Ag10Si4O13 (P-1, no. 2) by the Bethe-Salpeter equation for an X-ray absorption spectrum (on r2SCAN's bands) (remark: at one of O's 13 sites) -> cross-section at the first peak of the O K edge by the Bethe-Salpeter equation 0.84 Mb
CdSbSe2Cl (C2/m, no. 12) by G0W0@r2SCAN, with spin-orbit coupling where it matters, averaged at 300 K, over all directions -> mean hole mass by G0W0 0.852 mₑ
Y2AgS (Cmcm) by DFT-r2SCAN -> magnetic moment 0.00 μB per atom
Tl2Cu2ZrTe4 (C2/m, no. 12) by r2SCAN+rVV10 (remark: without spin-orbit coupling) -> computed band gap 0.00 eV
Au4InSb3 (Cmmm) by r2SCAN+rVV10 -> bulk modulus 94 GPa
Ho3ONSe2 (C2/m, no. 12) by BSE on r2SCAN -> linear dichroism of the O K edge 1.41 Mb, depth of the O K edge's first peak under the conduction band by the Bethe-Salpeter equation 0.3 eV
KCuSe (P63/mmc, no. 194) by r2SCAN+rVV10 -> shear modulus 27 GPa, Young's modulus 67 GPa
Sc4Ni2C5 (Pmm2) by G0W0@r2SCAN -> lifetime of electrons at 2 eV by G0W0 6.1 fs, inelastic mean free path of electrons at 2 eV by G0W0 1.9 nm, inelastic mean free path of electrons at 5 eV by G0W0 0.4 nm, lifetime of holes at 2 eV by G0W0 7.1 fs, inelastic mean free path of holes at 2 eV by G0W0 0.9 nm
RbO3 (P21/c) by DFT-r2SCAN -> density 3.13 g/cm³, energy above competing phases 44 meV/atom, cohesive energy 2.98 eV/atom
HoPtSi (Pnma) by DFT-r2SCAN -> density 11.74 g/cm³, energy above competing phases 8 meV/atom, states at Fermi level 0.40 per eV per atom
Hg2CdTe2Se (Imm2) by r2SCANh -> formation energy -0.40 eV per atom
Bi3SbS6 (P21/m, no. 11), (30-1) surface plane by r2SCAN+rVV10 -> surface energy 0.38 J/m²
Al2Sn4O11 (P-1) by r2SCAN+rVV10, quasi-harmonic to first order -> mean linear thermal expansion at 300 K by r2SCAN 2.7 10⁻⁶/K, mean linear thermal expansion from 300 to 1000 K by r2SCAN 4.0 10⁻⁶/K, mean Grüneisen parameter at 300 K by r2SCAN 0.52, thermal pressure coefficient at 300 K by r2SCAN 1.24 MPa/K
chalcopyrite cadmium germanium phosphide by AMSET without the carriers' screening of phonons (r2SCAN's bands fitted to HSE06's, with spin-orbit coupling) -> share of polar phonons in the pure crystal's scattering of holes at 300 K 96 %, ratio of the best axis's peak power factor with holes at 300 K by AMSET to the worst axis's at that doping 1.1, peak power factor with holes at 300 K by AMSET along the best axis 13.8 μW/(cm K²), conductivity with 10¹⁹ holes per cm³ at 300 K by AMSET 207 S/cm, mobility with 10¹⁹ holes per cm³ at 300 K by AMSET 129 cm²/(V s)
sodium zinc orthosilicate (Pc, no. 7) by DFT-HSE06 -> computed least direct gap 5.23 eV, density 3.35 g/cm³, energy above competing phases -25 meV/atom; vs lab value: density 3.4 g/cm³ (single crystal)
TaBSe (R-3m, no. 166) by r2SCAN with spin-orbit coupling -> inversion energy by r2SCAN (negative if inverted) 0.17 eV
ScNi4Zn8 (I4/mmm, no. 139), element: Sc by r2SCAN, harmonic -> root-mean-square displacement of Sc along one axis at 298 K by r2SCAN 0.108 Å
Cu2InAlTe4 (I-4, no. 82) by DFT-r2SCAN -> lattice thermal conductivity along a at 300 K by the Boltzmann equation in r2SCAN 7.61 W/(m K), lattice thermal conductivity along b at 300 K by the Boltzmann equation in r2SCAN 7.61 W/(m K), lattice thermal conductivity along c at 300 K by the Boltzmann equation in r2SCAN 7.07 W/(m K), free path beyond which half of the heat is carried at 300 K by the Boltzmann equation in r2SCAN 152.5 nm, mean lattice thermal conductivity with one isotope of each element at 300 K by the Boltzmann equation in r2SCAN 7.54 W/(m K), share of the heat-carrying phonons' scattering that is by four-phonon collisions at 300 K by the Boltzmann equation in r2SCAN 15.5 %
ordered Mg0.25Zn0.75Te (I-42m, no. 121) by r2SCAN+rVV10 -> lattice thermal conductivity along a at 300 K by the Boltzmann equation in r2SCAN 13.15 W/(m K), lattice thermal conductivity along b at 300 K by the Boltzmann equation in r2SCAN 13.15 W/(m K), lattice thermal conductivity along c at 300 K by the Boltzmann equation in r2SCAN 12.75 W/(m K), free path beyond which half of the heat is carried at 300 K by the Boltzmann equation in r2SCAN 403.4 nm, mean lattice thermal conductivity with one isotope of each element at 300 K by the Boltzmann equation in r2SCAN 13.41 W/(m K), share of the heat-carrying phonons' scattering that is by four-phonon collisions at 300 K by the Boltzmann equation in r2SCAN 21.0 %
MnCrTi(PO4)3 (R3c) by r2SCAN+U -> computed band gap 2.47 eV
Al2Se (P-3m1, no. 164) by r2SCAN+rVV10 -> magnetic moment 0.00 μB per atom
Zn2SiS4 (I-4), temperature: 600, bands: hse06, carriers: holes, doping: 19 by r2SCAN's bands fitted to HSE06's (with spin-orbit coupling) -> band gap of the bands used, in HSE06 with spin-orbit coupling 3.86 eV
Ba2ZnTeO6 (Fm-3m, no. 225) by HSEsol -> computed band gap 2.93 eV; vs lab value: Ba2ZnTeO6 (12-layer polytype, R-3m): band gap 3.52 eV (powder, UV-visible absorption)
ScNi3Zn9 (C2/m, no. 12) by DFT-r2SCAN -> phonon-limited resistivity at 300 K along the best direction in r2SCAN, with any correction for spin-orbit coupling 16.59 μΩ cm